Simulation summary

A V_Al^{0} center (site 5 of 7) in Al7P5As2 (space group R3m, rhombohedral) (simulation box of 56 atoms) was studied in HSE06 (remark: doubtful: the moment doesn't fit the electron count, so bands are partly filled on this k-mesh), where its calculated largest eigenvalue gap in the neighborhood of the Fermi level equals 1.000 eV, its calculated ε(lowest unoccupied) − ε(highest occupied) equals 0.000 eV, its net magnetic moment of the simulation cell (spin only) equals 1.5 Bohr magnetons and its largest on-site spin moment equals 0.406 Bohr magnetons.

A Na_Ba center in scheelite-type barium tungstate (1 out of 8) was studied in optB88-vdW, where its calculated largest eigenvalue gap in the neighborhood of the Fermi level equals 4.635 eV and its calculated ε(lowest unoccupied) − ε(highest occupied) equals 0.000 eV.

Within HSE06, Pb substituting for Ag in AgAlS2 (space group P3m1) (1 in 9) is found to have a calculated largest eigenvalue gap in the neighborhood of the Fermi level of 2.011 eV and a calculated ε(lowest unoccupied) − ε(highest occupied) of 0.000 eV. In the lab, undoped AgAlS2 (I-42d) shows a band gap of 3.13 eV (single crystal, room-temperature gap).

Within HSE12s, a Cl_I center (next to 2 Mg and 1 Sr) in a sheet of Mg2SrI6 (1 out of 18) is found to have a calculated largest eigenvalue gap in the neighborhood of the Fermi level of 4.550 eV and a calculated ε(lowest unoccupied) − ε(highest occupied) of 4.550 eV.

Within HSE06, AgPd2S3 (space group P-3m1, trigonal) is found to have a calculated largest eigenvalue gap in the neighborhood of the Fermi level of 0.543 eV and a calculated ε(lowest unoccupied) − ε(highest occupied) of 0.543 eV.

A K_Sr center in MoCaSr2O6 (space group P21/c, monoclinic) (1 out of 8) was studied in PBEsol, where its calculated largest eigenvalue gap in the neighborhood of the Fermi level equals 2.450 eV and its calculated ε(lowest unoccupied) − ε(highest occupied) equals 0.000 eV. Measurements on undoped MoCaSr2O6 (P21/c) find an optical gap of 2.7 eV (at room temperature, from the onset of optical absorption).

PbCs2GeBr6 (space group I4/mmm, tetragonal) was studied in vdW-DF2, where its calculated largest eigenvalue gap in the neighborhood of the Fermi level equals 1.352 eV and its calculated ε(lowest unoccupied) − ε(highest occupied) equals 1.352 eV.

A V_Al^{0} center (site 4 of 4) in Al4GaB3N8 (space group Cm, monoclinic) (simulation box of 32 atoms) was studied in HSE06, where its calculated largest eigenvalue gap in the neighborhood of the Fermi level equals 2.510 eV, its calculated ε(lowest unoccupied) − ε(highest occupied) equals 0.708 eV, its net magnetic moment of the simulation cell (spin only) equals 3 Bohr magnetons and its largest on-site spin moment equals 0.606 Bohr magnetons.

Within HSE06, a H_i^{0} center in In4ZnCdO8 (space group R3m, rhombohedral) (simulation box of 28 atoms) is found to have a calculated largest eigenvalue gap in the neighborhood of the Fermi level of 1.712 eV and a calculated ε(lowest unoccupied) − ε(highest occupied) of 0.000 eV.

A Cl_i^{0} center in rubidium copper trichloride (space group C2/c, monoclinic) (simulation box of 40 atoms) was studied in PBEsol (remark: doubtful: the result may have an error that comes from the set-up or the analysis), where its calculated largest eigenvalue gap in the neighborhood of the Fermi level equals 0.274 eV.

MnCaSrSe3 (space group Cmcm, orthorhombic) was studied in PBE0 (remark: not the ground state), where its calculated largest eigenvalue gap in the neighborhood of the Fermi level equals 3.177 eV, its calculated ε(lowest unoccupied) − ε(highest occupied) equals 3.177 eV and its largest on-site spin moment equals 4.421 Bohr magnetons.

A Hg_Li center in Pb2AlLiO6 (space group R3, rhombohedral) (1 out of 4) was studied in HSE06, where its calculated largest eigenvalue gap in the neighborhood of the Fermi level equals 1.223 eV and its calculated ε(lowest unoccupied) − ε(highest occupied) equals 0.000 eV.

A Sb_Te center in TiCu2Rb2Te4 (space group C222, orthorhombic) (1 out of 16) was studied in HISS (remark: doubtful), where its calculated largest eigenvalue gap in the neighborhood of the Fermi level equals 0.785 eV.

stannite CdAg2GeSe4 (space group I-42m, tetragonal) was studied in HSE06, where its calculated largest eigenvalue gap in the neighborhood of the Fermi level equals 0.882 eV and its calculated ε(lowest unoccupied) − ε(highest occupied) equals 0.882 eV.

Within HSE06, Nb substituting for W (next to 6 Te) in W2Mo2STe7 (space group P3m1) (1 in 6) is found to have a calculated largest eigenvalue gap in the neighborhood of the Fermi level of 0.328 eV and a calculated ε(lowest unoccupied) − ε(highest occupied) of 0.000 eV.

A Ca_Sr center (4-fold site) in strontium hafnate (space group Cmcm, orthorhombic) (1 out of 8) was studied in DD-r2SCANH, where its calculated largest eigenvalue gap in the neighborhood of the Fermi level equals 6.727 eV and its calculated ε(lowest unoccupied) − ε(highest occupied) equals 6.727 eV. In experiments on undoped SrHfO3 (cubic perovskite, Pm-3m), the band gap is 6.1 eV.

A C_N center (next to 3 Ga and 1 Sc) in Ga3In2ScN6 (space group P3m1, trigonal) (1 out of 24) was studied in r2SCAN+D3(BJ)-ATM, where its calculated largest eigenvalue gap in the neighborhood of the Fermi level equals 0.505 eV and its calculated ε(lowest unoccupied) − ε(highest occupied) equals 0.505 eV.

Within r2SCAN, CuNaKAs (space group P21/m, monoclinic) is found to have a calculated largest eigenvalue gap in the neighborhood of the Fermi level of 0.981 eV and a calculated ε(lowest unoccupied) − ε(highest occupied) of 0.981 eV.

An In_Mg center in chalcopyrite magnesium germanium phosphide (1 out of 10) was studied in PBEsol, where its calculated largest eigenvalue gap in the neighborhood of the Fermi level equals 1.327 eV and its calculated ε(lowest unoccupied) − ε(highest occupied) equals 0.000 eV. Measurements on undoped MgGeP2 (sphalerite, F-43m) find a band gap of 2.0 eV.

Within r2SCAN, wakefieldite (yttrium orthovanadate) is found to have a calculated largest eigenvalue gap in the neighborhood of the Fermi level of 3.340 eV and a calculated ε(lowest unoccupied) − ε(highest occupied) of 3.340 eV. As measured, YVO4 (I41/amd) has a band gap of 3.8 eV.

A P_S center (site 5 of 6) in PtZrHfS6 (space group P3m1, trigonal) (1 out of 24) was studied in r2SCAN+D3(BJ), where its calculated largest eigenvalue gap in the neighborhood of the Fermi level equals 0.269 eV and its calculated ε(lowest unoccupied) − ε(highest occupied) equals 0.269 eV.

Sn substituting for Ta in M'-YTaO4 (space group P2/c) (1 in 4) was studied in LDA, where its calculated largest eigenvalue gap in the neighborhood of the Fermi level equals 3.985 eV and its calculated ε(lowest unoccupied) − ε(highest occupied) equals 0.000 eV. Experimentally, YTaO4 (P2/c) has an optical gap of 5.1 eV (at an unstated temperature, from absorption and luminescence, on a powder).

A neutral Ga vacancy (site 4 of 4) in Ga4AlAsSb4 (space group Cm) (30-atom cell) was studied in HSE06, where its calculated largest eigenvalue gap in the neighborhood of the Fermi level equals 0.633 eV and its calculated ε(lowest unoccupied) − ε(highest occupied) equals 0.000 eV.

A Mg_Ag center in AgNCO (space group P21/m, monoclinic) (1 out of 8) was studied in HSE06+D3(BJ), where its calculated largest eigenvalue gap in the neighborhood of the Fermi level equals 2.889 eV and its calculated ε(lowest unoccupied) − ε(highest occupied) equals 0.000 eV.

Al2Ga6P3As5 (space group Pm, monoclinic) was studied in evGW@r2SCAN, where its calculated largest eigenvalue gap in the neighborhood of the Fermi level equals 1.896 eV and its calculated ε(lowest unoccupied) − ε(highest occupied) equals 1.896 eV.

In3GaAl3N7 (space group Cm) was studied in DD-PBE0, where its calculated largest eigenvalue gap in the neighborhood of the Fermi level equals 2.220 eV and its calculated ε(lowest unoccupied) − ε(highest occupied) equals 2.220 eV.

Within r2SCAN, MgTe (space group R3m) is found to have a calculated largest eigenvalue gap in the neighborhood of the Fermi level of 3.140 eV and a calculated ε(lowest unoccupied) − ε(highest occupied) of 3.140 eV. When MgTe (F-43m) is measured, the band gap is 3.6 eV.

Within GW (G0W0 from PBEsol), a Hf_Ti center in TiAg4Te4 (space group I-42m, tetragonal) (1 out of 4) is found to have a calculated largest eigenvalue gap in the neighborhood of the Fermi level of 2.129 eV and a calculated ε(lowest unoccupied) − ε(highest occupied) of 2.129 eV.

Within DSH, a Be_Si center in beta-silicon nitride (1 out of 18) (remark: doubtful: the moment doesn't fit the electron count, so bands are partly filled on this k-mesh) is found to have a calculated largest eigenvalue gap in the neighborhood of the Fermi level of 3.933 eV, a calculated ε(lowest unoccupied) − ε(highest occupied) of 0.000 eV, a net magnetic moment of the simulation cell (spin only) of 1.5 Bohr magnetons and a largest on-site spin moment of 0.543 Bohr magnetons. In experiments on undoped Si3N4 (amorphous), the band gap is 5.0 eV (298 K).

Within DD-PBE0, a Ti_Al center in AlGaSb2 (space group I-42d, tetragonal) (1 out of 10) is found to have a calculated largest eigenvalue gap in the neighborhood of the Fermi level of 0.737 eV, a calculated ε(lowest unoccupied) − ε(highest occupied) of 0.737 eV, a net magnetic moment of the simulation cell (spin only) of 1 Bohr magnetons and a largest on-site spin moment of 0.897 Bohr magnetons.

Within PBEsol+D3(BJ), an Al_Ga center in wurtz-stannite GaCd2AgS4 (1 out of 4) is found to have a calculated largest eigenvalue gap in the neighborhood of the Fermi level of 1.276 eV and a calculated ε(lowest unoccupied) − ε(highest occupied) of 1.276 eV. In experiments on undoped GaCd2AgS4 (orthorhombic, Pmn21), the optical gap is 2.15 eV (300 K).

Within r2SCANh, a Ba_i^{0} center in MgBa2B2S6 (space group C2/m, monoclinic) (simulation box of 33 atoms) is found to have a calculated largest eigenvalue gap in the neighborhood of the Fermi level of 2.888 eV and a calculated ε(lowest unoccupied) − ε(highest occupied) of 2.888 eV.